AgHfZn2 in #225 / HSE06 hybrid DFT / mean density of states in a window of roughly ±0.2 eV centred on EF 0.379 states/eV per atom / Fermi-surface average of vF 6.544 10⁵ m/s / Hill shear modulus 39.68 GPa / polycrystalline Young's modulus (Hill) 105.8 GPa / C11 134.6 GPa / C12 91.73 GPa
Mo2TaTi in #12, with the lattice vectors of TaWMo2 / optB88-vdW / mean density of states in a window of roughly ±0.2 eV centred on EF 1.208 states/eV per atom / Fermi-surface average of vF 4.337 10⁵ m/s
CoNi2Ga in P4/mmm / TM / mean density of states in a window of roughly ±0.2 eV centred on EF 0.754 states/eV per atom / Fermi-surface average of vF 2.318 10⁵ m/s / degree of spin polarisation around EF -71.42 % / highest spin moment of any atom 1.568 μ_B
AlLaPt2 in #166 / DFT (PBEsol) / mean density of states in a window of roughly ±0.2 eV centred on EF 0.499 states/eV per atom / Fermi-surface average of vF 5.542 10⁵ m/s / Hill shear modulus 37.91 GPa / polycrystalline Young's modulus (Hill) 102.1 GPa / C11 186.8 GPa / C12 86.72 GPa
Ag6InSb in P-6m2 / OFR2 / mean density of states in a window of roughly ±0.2 eV centred on EF 0.261 states/eV per atom
CuNi2Ru in #187, under biaxial strain of +0.5% in the (11-20) plane / MN12-L / mean density of states in a window of roughly ±0.2 eV centred on EF 0.883 states/eV per atom / Fermi-surface average of vF 3.844 10⁵ m/s
Rh3W in #139, external pressure of 5 GPa / MS2 / mean density of states in a window of roughly ±0.2 eV centred on EF 1.000 states/eV per atom / Fermi-surface average of vF 3.261 10⁵ m/s
Cu3Ir in #139 / DFT (PBEsol) / mean density of states in a window of roughly ±0.2 eV centred on EF 0.815 states/eV per atom / Fermi-surface average of vF 2.336 10⁵ m/s / Hill shear modulus 62.71 GPa / polycrystalline Young's modulus (Hill) 171.5 GPa / C11 252.7 GPa / C12 198.8 GPa
AuLaPtZn in #160 / r2SCAN meta-GGA / mean density of states in a window of roughly ±0.2 eV centred on EF 0.442 states/eV per atom / Fermi-surface average of vF 6.304 10⁵ m/s / Drude ħω_p (rms average over x, y and z) 5.006 eV / ωp (basal plane) 5.514 eV / Drude plasma frequency for light polarized along c 3.792 eV / directionally averaged resistivity–mean free path product 14.41 10⁻¹⁶ Ω m²
Ti2WCu in P4/mmm / HSE06 hybrid DFT / mean density of states in a window of roughly ±0.2 eV centred on EF 0.744 states/eV per atom / Fermi-surface average of vF 4.290 10⁵ m/s
Al2Pt3Sc in #123 / DFT (PBEsol) / mean density of states in a window of roughly ±0.2 eV centred on EF 0.435 states/eV per atom / Drude ħω_p (rms average over x, y and z) 6.282 eV / ωp (basal plane) 6.896 eV / Drude plasma frequency for light polarized along c 4.825 eV / directionally averaged resistivity–mean free path product 9.890 10⁻¹⁶ Ω m² / in-plane ρ0 × λ (⊥ c) 7.946 10⁻¹⁶ Ω m²
Cd3Zr2 in #129, with the lattice vectors of Zr2Au3 / vdW-DF-cx / mean density of states in a window of roughly ±0.2 eV centred on EF 1.056 states/eV per atom
NbZr2C in Cmcm / DFT-LDA / mean density of states in a window of roughly ±0.2 eV centred on EF 0.877 states/eV per atom
MoSi2Ti3 in #123 / HSE06 hybrid DFT / mean density of states in a window of roughly ±0.2 eV centred on EF 0.352 states/eV per atom
GeRu2Ti in #225, applied [110]–[001] shear of +1.8% / optB88-vdW / mean density of states in a window of roughly ±0.2 eV centred on EF 0.064 states/eV per atom / elastic strain energy 1.486 meV atom⁻¹ / tangential stress 1.883 GPa
Mo5Nb3 in #123 / r2SCAN meta-GGA / mean density of states in a window of roughly ±0.2 eV centred on EF 0.471 states/eV per atom
PtSiTi in #186 / AM05 / mean density of states in a window of roughly ±0.2 eV centred on EF 0.336 states/eV per atom
Mo in Im-3m / revTPSS / mean density of states in a window of roughly ±0.2 eV centred on EF 0.602 states/eV per atom / Fermi-surface average of vF 8.041 10⁵ m/s / Drude ħω_p (rms average over x, y and z) 8.658 eV / directionally averaged resistivity–mean free path product 6.053 10⁻¹⁶ Ω m²; vs experiment: plasma energy 7.2 eV (295 K, Drude fit); Mo (Im-3m): product of resistivity and mean free path 6.2 10⁻¹⁶ Ω m² (film, 295 K, by Fuchs' model, Fuchs-Sondheimer fit of resistivity against thickness)
AgAlCsF6 in #5, with the lattice vectors of RbAgAlF6 / SOGGA / mean density of states in a window of roughly ±0.2 eV centred on EF 0.701 states/eV per atom
BaRh2As in R-3m / SG4 / mean density of states in a window of roughly ±0.2 eV centred on EF 0.401 states/eV per atom / Fermi-surface average of vF 4.435 10⁵ m/s
Ir3PtSc4 in #139 / DFT (PBEsol) / mean density of states in a window of roughly ±0.2 eV centred on EF 0.369 states/eV per atom / Hill shear modulus 58.87 GPa / polycrystalline Young's modulus (Hill) 158.7 GPa / C11 253.4 GPa / C12 104.6 GPa / C13 158.8 GPa
Ta5V in #65, under biaxial strain of +1.5% in the (010) plane / HISS / mean density of states in a window of roughly ±0.2 eV centred on EF 0.943 states/eV per atom / elastic strain energy 7.532 meV atom⁻¹ / mean in-plane stress σ∥ (positive = tensile) 3.540 GPa
Nb2Pt in I4/mcm, at 12 GPa / TASK / mean density of states in a window of roughly ±0.2 eV centred on EF 0.812 states/eV per atom
BaNiSi2 in R3m / r2SCAN meta-GGA / mean density of states in a window of roughly ±0.2 eV centred on EF 0.381 states/eV per atom / Fermi-surface average of vF 4.349 10⁵ m/s / Drude ħω_p (rms average over x, y and z) 3.395 eV / ωp (basal plane) 3.854 eV / Drude plasma frequency for light polarized along c 2.205 eV / directionally averaged resistivity–mean free path product 23.15 10⁻¹⁶ Ω m²
CrTa3 in #71, with the lattice vectors of V3Cr / HSE06 hybrid DFT / mean density of states in a window of roughly ±0.2 eV centred on EF 0.521 states/eV per atom / Fermi-surface average of vF 6.808 10⁵ m/s
Al2Cu2IrNiTi2 in #115 / r2SCAN+rVV10 / mean density of states in a window of roughly ±0.2 eV centred on EF 0.608 states/eV per atom
Au2Pd2Zn in #139 / DFT (PBEsol) / mean density of states in a window of roughly ±0.2 eV centred on EF 0.266 states/eV per atom / Hill shear modulus 46.54 GPa / polycrystalline Young's modulus (Hill) 128.4 GPa / C11 227.8 GPa / C12 136.7 GPa / C13 165.9 GPa
MgPt2SrZn in #119 / DFT-LDA / mean density of states in a window of roughly ±0.2 eV centred on EF 0.354 states/eV per atom
W3Zn in Pm-3n / HSE06 hybrid DFT / mean density of states in a window of roughly ±0.2 eV centred on EF 0.241 states/eV per atom
famatinite-type AsCu3Se4, applied [110]–[001] shear of +1.5% / r2SCAN meta-GGA / mean density of states in a window of roughly ±0.2 eV centred on EF 0.262 states/eV per atom / elastic strain energy 0.538 meV atom⁻¹ / tangential stress 0.535 GPa
AuBiMg in #216, external pressure of 3 GPa / r2SCAN meta-GGA / mean density of states in a window of roughly ±0.2 eV centred on EF 0.196 states/eV per atom / Fermi-surface average of vF 8.836 10⁵ m/s
CTaV2 in #63 / DFT-LDA / mean density of states in a window of roughly ±0.2 eV centred on EF 0.456 states/eV per atom